formula	symmetry	system	functional	result	observed
MgHgF4	P4/mmm	-	HSE06	theoretical energy gap 4.10 eV	-
Mg1 Mo1 N2	P6$_3$/mmc, no. 194	uniaxial strain ε = +2% along [0001]	HSE06	atomic volume 9.6 Å^3/atom	unstrained Mg1 Mo1 N2 (P63/mmc): volume = 9.68 Å³/atom (298 K, diffraction)
Ba1 Pd2 Sn2	C2/m, no. 12	uniaxial strain ε = +1.6% along [100]	MACE-MPA-0 (machine-learned potential)	atomic volume 26.4 Å^3/atom	-
Br4 C6 O6 Ru2	C2/m, no. 12	at p = 1 GPa	optB88-vdW	theoretical energy gap 2.15 eV	-
PdNi2Al	P4/mmm	-	PBEsol	frequency of the lowest Γ-point optical mode (negative values denote imaginary frequencies) 154.7 1/cm	-
Co1 V1	Pm$\bar{3}$m, no. 221	-	r²SCAN	atomic volume 12.1 Å^3/atom	-
Sr4O3	P-43m	-	HSE06	heat of formation -2.18 eV per atom	-
Mg2SiO4	P-3m1	-	DD-RSH-CAM	theoretical smallest direct gap 9.196 eV	Mg2SiO4 (forsterite, Pnma): band gap = 8.4 eV (single crystal)